First-principles data

crystal; space group; system; method; atomic volume [Å³/atom]; experimental value
Cs2K2Mg4SbAs3; I4mm; +0.75% biaxial strain in the (001) plane; r²SCAN; 31; -
orthorhombic SnPbSeS; Pmm2; +2% biaxial strain in the (100) plane; r2SCAN+rVV10+SOC; 27; -
tetragonal TaTe4 (tantalum tetratelluride); P4/mcc; +1.6% uniaxial strain along [001]; vdW-DF3-opt1; 29; unstrained TaTe4 (P4cc): volume 28.89 Å³/atom (diffraction)
orthorhombic MoNb2Hf; Cmmm; -; HSE; 18; -
trigonal KRbSeS; P3m1; -; WC; 34; -
rhombohedral ordered InP0.2Sb0.8; R3m; -; HISS; 32; -
tetragonal Y4SbS3; I4/mmm; -; GGA-PBEsol; 23; -
rhombohedral Zn3Cd4S5Te2; R3m; -; r2SCAN+D3(BJ); 25; -